K16PdTi15S40 (space group P1) by r2SCANh => calculated Eg (with SOC) 1.33 eV, crystal density 2.60 g/cm^3, energy relative to the most stable decomposition products 40 meV/atom
BaMg3Ga2Ge2O10ClF (space group P21) by a search for surface states (r2SCAN) => calculated portion of the bandgap spanned by surface states 0.33 eV, calculated extension of filled surface states into the gap from the valence band edge 0.33 eV, calculated in-gap extent of unoccupied surface states below the bulk CBM 0.00 eV
La3SmNi4 (space group Pm), (201) surface, no spin by r²SCAN => surface energy per unit area 0.93 J m-2
Ta2AlB2 (space group Pmmn), (001) surface by r²SCAN => surface energy per unit area 1.65 J m-2
neodymium aluminum nitride Nd2AlN3 (space group C2/c) by HSE (remark: 4f levels left out) => calculated Eg (direct) 2.44 eV, calculated Eg (with SOC) 2.25 eV
Re2GeSi2 (space group I4/mmm), nonmagnetic calculation by r²SCAN => crystal density 12.34 g/cm^3, E_coh 5.82 eV per atom, N(EF) 0.216 per eV per atom
Mg4Te3Se (space group P-4m2) by r2SCAN+rVV10 => formation enthalpy -1.12 eV per atom
CaB2C2 (space group I4/mcm) by r²SCAN => formation enthalpy -0.43 eV per atom
ordered In0.25Al0.75N (space group Pmn21) by HSE => calculated Eg (direct) 3.92 eV, calculated Eg (with SOC) 3.92 eV
CaFe4(AsO4)2(SO4)4 (space group P-1) by r2SCAN+rVV10 => bulk modulus B 59 GPa
Sr3GeO5 (space group P4/ncc) by r²SCAN => modulus of rigidity 43 GPa, modulus of elasticity 101 GPa
alpha-Mg2V2O7 by r²SCAN => cell volume per atom 11.7 Å3/atom [expt.: volume = 11.74 Å³/atom (diffraction)]
Sr12Al14O32Te (space group I-4) by HSE => calculated Eg 2.55 eV
mercury molybdenum sulfide HgMo4S8 (space group Cmc21) by r²SCAN => crystal density 4.23 g/cm^3, energy relative to the most stable decomposition products 25 meV/atom, E_coh 4.46 eV per atom
Cu2SiTe3 (space group Cmc21), (100) surface by r²SCAN => VBM depth below vacuum 4.56 eV
LaCuSi (space group I41md) by r²SCAN => crystal density 5.97 g/cm^3, energy relative to the most stable decomposition products 22 meV/atom, E_coh 4.81 eV per atom, N(EF) 0.67 per eV per atom